DFT results

B2 NiAl [Pm-3m] | DFT (PBE) | volume: 12.1 Å³/atom [observed: volume 11.96 Å³/atom (diffraction)]
PtNiSn2 [P-3m1] | DFT (PBE) | elastic Debye temperature: 259.7 K
cubic K2SnBr6 [Fm-3m, #225], -1.6% equibiaxial strain in (001) | r2SCAN meta-GGA (remark: doubtful) | hole mass (harmonic mean over directions): 1.050 m_e
tin zirconium oxide SnZrO3 [P4mm, #99] | DFT (PBEsol) | electron effective mass: 0.35 m_e